SnSiC2 (P3m1), -1.5% uniaxial strain along [1-100] / PBEsol / mean transverse strain 0.292 %
Si5GeN8 (No. 9), -1% biaxial strain in the (001) plane / CHGNet 0.3.0 (machine-learned potential) / energy relative to the unstrained cell 2.254 meV/atom / mean in-plane stress, positive in tension -3.310 GPa
Sc4InN5 (No. 12), -2% uniaxial strain along [100] / PBE / computed smallest direct gap 1.348 eV
2H-SiGe / r2SCAN / energy relative to the I-4m2 structure 20.31 meV/atom
NiB (No. 194), +3% biaxial strain in the (0001) plane / PBEsol / lowest optical phonon at the zone centre (negative if imaginary) 193.3 cm⁻¹
GeBiGaTe4 (No. 3) / PBE / density of states within about 0.4 eV of the Fermi level 0.227 states/eV per atom
Al2NP (R3m) / BLYP / elastic constant C44 56.89 GPa
Cs3LuCl3Br3 (R3m), at 1.5 GPa / PBEsol / lattice constant a 8.327 Å / lattice constant c 18.75 Å / density 4.070 g/cm³ / mean distance to the nearest neighbour 2.853 Å / shortest distance from Br to its first shell of neighbours 2.686 Å / longest distance from Br to its first shell of neighbours 2.686 Å
VSnSe4, 2D sheet / LDA / density of states within about 0.2 eV of the Fermi level 0.405 states/eV per atom
ZrCu (No. 187) / PBEsol / density 7.474 g/cm³ / mean distance to the nearest neighbour 2.798 Å / lattice constant a 3.008 Å / lattice constant c 4.388 Å / mean distance from the Zr site to its 12 nearest neighbours 2.903 Å [measured: ZrCu (amorphous): density = 7.3 g/cm³]
Pb2ZrTiO6 (No. 123), at 9 GPa / PBE / lattice constant a 4.032 Å / lattice constant c 7.983 Å / density 8.309 g/cm³ / mean distance to the nearest neighbour 2.131 Å
Mg4ZnO5 (No. 139) / LDA / energy of formation -2.60 eV per atom
CeRu4P12 (No. 204), at 8 GPa / LDA (remark: without LO-TO splitting) / top optical phonon 459 cm⁻¹
ilmenite-type MnSnO3 (No. 148), +1.5% uniaxial strain along [1-100] / PBEsol / volume 12.0 Å³ per atom [measured: unstrained MnSnO3 (R-3): volume = 12.02 Å³/atom (diffraction)]
EuGe2-type BaSi2, +3% shear strain between [11-20] and [0001] / PBE / mean distance to the nearest neighbour 2.713 Å / shortest distance from Ba to its first shell of neighbours 3.265 Å / longest distance from Ba to its first shell of neighbours 3.356 Å
Mg3Zn3Al4N8 (No. 5) / r2SCAN / computed band gap 2.42 eV
HoMn6Sn4Ge2 (No. 191) / PBE / energy of formation -0.21 eV per atom
ZnSiN2 (No. 160) / revPBE / volume 11.0 Å³ per atom
AuSn2 (Fm-3m) / WC / volume 25.0 Å³ per atom [measured: AuSn2 (Pbca): volume = 23.72 Å³/atom (diffraction)]
W4SSe7 (No. 8), +3% uniaxial strain along [100] / GFN1-xTB (tight binding) / volume 19.0 Å³ per atom
α-Sn, at 3 GPa / GFN1-xTB (tight binding) / longitudinal speed of sound in a polycrystal 3.881 km/s / transverse speed of sound in a polycrystal 1.557 km/s / elastic Debye temperature 163.9 K [measured: Sn (gray, Fd-3m) at ambient pressure: Debye temperature = 210 K; Sn (phase not stated) at ambient pressure: longitudinal speed of sound = 3.32 km/s (bulk (plate) velocity); Sn (β-Sn (white), I41/amd) at ambient pressure: transverse speed of sound = 1650 m/s (293 K)]
wurtzite HgS, started as wurtzite / WC (remark: doubtful: it includes the strain energy of another functional's geometry) / energy of formation -0.20 eV per atom [measured: HgS (phase not stated): formation enthalpy = -58.2 kJ/mol (298 K)]
HfZr3S8 (No. 121) / PBE / mean electron mass 0.28 electron masses
AlN, -0.8% uniaxial strain along [0001] / PET-OMat-S (machine-learned potential) / lowest optical phonon at the zone centre (negative if imaginary) 233.6 cm⁻¹